La2CoCu2 [Cmcm] was studied in PBEsol, where its calculated energy band gap equals 0.00 eV. Al2SiO5 [C2/c] was studied in HSE06, where its calculated energy band gap equals 8.00 eV. In experiments on Al2SiO5 (Pnma), the band gap is 9.1 eV (single crystal, XPS valence edge plus core-level electron energy loss onset). La2Ga4O9 [Pbam] (start: r²SCAN) was studied in GW (G₀W₀@r2SCAN), where its calculated energy band gap equals 5.19 eV. Within HSE06, HgCdTe2 [R3m] is found to have a calculated energy band gap of 0.59 eV. Li12HgCd5S12 [P-42m] was studied in HSE06, where its calculated energy band gap equals 2.63 eV. Within HSE06, Mg2Ni2Ta2O9 [P-3c1] is found to have a calculated energy band gap of 5.04 eV. Within r2SCAN, CsSrRu3RhAs4 [Pmm2] is found to have a calculated energy band gap of 0.00 eV. Within HSE06, Cu2HgGeTe2Se2 [C2] is found to have a calculated energy band gap of 0.42 eV. Within G0W0 with spin-orbit coupling, HfGe4O10 [Pbcn] is found to have a calculated energy band gap of 5.65 eV. Within HSE06, Cd2RuCl6 [Pnnm] is found to have a calculated energy band gap of 2.57 eV. Within r2SCAN+rVV10, KNaSb2S4 [C2] is found to have a calculated energy band gap of 1.47 eV. Within HSE06, NaBeSb [P63/mmc] is found to have a calculated energy band gap of 1.49 eV. Within r2SCAN+D4, CuAlP2Se6 [R3] is found to have a calculated energy band gap of 1.68 eV. Ca16AuTi15O48 [P-1] was studied in r2SCANh, where its calculated energy band gap equals 1.60 eV. Hf2Si2SbTe [P4/nmm] was studied in r2SCAN+rVV10, where its calculated energy band gap equals 0.00 eV. Mg2Au3TaO6 [C2/m] was studied in G0W0 with spin-orbit coupling, where its calculated energy band gap equals 2.00 eV.